DFT-PBE run on CuBaP (P6_3/mmc, no. 194) finished: volume = 23.6 Å³/atom
DFT-r2SCAN run on Sr2CmTaO6 (P1, no. 1) finished: volume = 14.6 Å³/atom
DFT-HSE06 run on CuBe2AlSe4 (I-4) finished: volume = 19.3 Å³/atom
r²SCAN+U run on FeK3O4 (I-42m, no. 121) finished: volume = 18.7 Å³/atom; vs expt.: FeK3O4 (Pnma): volume 17.15 Å³/atom (diffraction)